DFT results

1. LuCeSn6 (P4/mmm): GGA-PBE lattice parameter a 4.717 Å, lattice constant c 9.390 Å, mass density 8.165 g cm⁻³, average nearest-neighbor distance ⟨dNN⟩ 3.304 Å
2. La2Au4GaSb (R-3m): GGA-PBEsol lattice parameter a 5.030 Å, lattice constant c 24.25 Å, mass density 11.79 g cm⁻³, average nearest-neighbor distance ⟨dNN⟩ 2.903 Å, min. La–1NN distance 2.953 Å, maximum first-shell La–neighbour separation r_max 3.613 Å
3. Hf2WVO8 (Cmmm): r²SCAN lattice parameter a 6.710 Å, unit-cell edge length b 6.764 Å, lattice constant c 6.280 Å, mass density 8.387 g cm⁻³, average nearest-neighbor distance ⟨dNN⟩ 1.975 Å, min. Hf–1NN distance 2.024 Å
4. Cu6SnMoS8 (Pm), (001) plane strained biaxially by +1%: GGA-PBEsol lattice parameter a 6.241 Å, unit-cell edge length b 7.528 Å, lattice constant c 6.313 Å, mass density 4.772 g cm⁻³, average nearest-neighbor distance ⟨dNN⟩ 2.272 Å, min. Sn–1NN distance 2.425 Å; vs experiment: unstrained Cu6SnMoS8 (hemusite): density 4.47 g/cm³
5. gaspéite (NiCO3): GGA-PBEsol lattice parameter a 4.575 Å, lattice constant c 14.48 Å, mass density 4.508 g cm⁻³, average nearest-neighbor distance ⟨dNN⟩ 1.444 Å, min. Ni–1NN distance 2.046 Å, maximum first-shell Ni–neighbour separation r_max 2.046 Å; vs experiment: a = 4.598, c = 14.723 Å (calcite type, 299 K, X-ray diffraction), density 4.4 g/cm³
6. cubic Li3Bi (Fm-3m): GGA-PBE lattice parameter a 6.715 Å, mass density 5.041 g cm⁻³, average nearest-neighbor distance ⟨dNN⟩ 2.908 Å; vs experiment: a = 6.71 Å (DO_3), density 5.06 g/cm³ (Fm-3m)
7. Pd3In3Sn2 (R3m), P = 2 GPa: GGA-PBE lattice parameter a 4.516 Å, lattice constant c 29.79 Å, mass density 8.533 g cm⁻³, average nearest-neighbor distance ⟨dNN⟩ 2.795 Å, min. In–1NN distance 2.735 Å, maximum first-shell In–neighbour separation r_max 3.662 Å
8. KV8O13 (P1): PBE+U lattice parameter a 6.551 Å, unit-cell edge length b 6.583 Å, lattice constant c 6.594 Å
9. willemite-II Si3N4 (I-43d), P = 8 GPa: GGA-PBEsol lattice parameter a 6.394 Å, mass density 3.564 g cm⁻³, average nearest-neighbor distance ⟨dNN⟩ 1.732 Å, min. N–1NN distance 1.732 Å, maximum first-shell N–neighbour separation r_max 1.732 Å, ΔV/V -2.877 %; vs experiment: Si3N4 (hexagonal) at ambient pressure: density 3.2 g/cm³ (293 K)
10. WN (P63/mmc), (0001) plane strained biaxially by -3%: GGA-PBEsol lattice parameter a 2.747 Å, lattice constant c 11.70 Å, mass density 17.20 g cm⁻³, average nearest-neighbor distance ⟨dNN⟩ 2.139 Å, min. W–1NN distance 2.122 Å, maximum first-shell W–neighbour separation r_max 2.193 Å; vs experiment: unstrained WN (phase not stated): density 15940 kg/m³
11. B1 InN: GGA-PBE lattice parameter a 4.700 Å, mass density 8.243 g cm⁻³, average nearest-neighbor distance ⟨dNN⟩ 2.350 Å; vs experiment: InN (wurtzite, P63mc): density 6810 kg/m³, or 6.81 g/cm³ (300 K)
12. GdFe4Al8 (I4/mmm): GGA-PBEsol lattice parameter a 8.637 Å, lattice constant c 4.965 Å, mass density 5.348 g cm⁻³, average nearest-neighbor distance ⟨dNN⟩ 2.563 Å, min. Al–1NN distance 2.503 Å, maximum first-shell Al–neighbour separation r_max 3.158 Å; vs experiment: a = 8.75, c = 5.01 Å (ThMn12 type, X-ray diffraction)
13. hcp Cu (P63/mmc): GGA-PBEsol lattice parameter a 2.514 Å, lattice constant c 4.151 Å, mass density 9.290 g cm⁻³, average nearest-neighbor distance ⟨dNN⟩ 2.514 Å, min. Cu–1NN distance 2.514 Å, maximum first-shell Cu–neighbour separation r_max 2.532 Å; vs experiment: Cu (Fm-3m): density 8960 kg/m³ (at STP)
14. CdGePAs (R3m), -3% [0001] uniaxial strain: GGA-PBEsol lattice parameter a 4.114 Å, lattice constant c 19.55 Å, mass density 5.058 g cm⁻³, average nearest-neighbor distance ⟨dNN⟩ 2.436 Å, min. As–1NN distance 2.363 Å, maximum first-shell As–neighbour separation r_max 2.522 Å
15. HgZnSSe (P3m1): GGA-PBEsol lattice parameter a 4.023 Å, lattice constant c 6.787 Å, mass density 6.580 g cm⁻³, average nearest-neighbor distance ⟨dNN⟩ 2.441 Å
16. LuAuGe (P63mc), -0.75% [11-20] uniaxial strain: GGA-PBE lattice parameter a 4.454 Å, lattice constant c 7.181 Å, mass density 12.04 g cm⁻³, average nearest-neighbor distance ⟨dNN⟩ 2.746 Å, min. Au–1NN distance 2.648 Å, maximum first-shell Au–neighbour separation r_max 2.947 Å; vs experiment: unstrained LuAuGe (P63mc): a = 4.378, c = 7.114 Å (diffraction)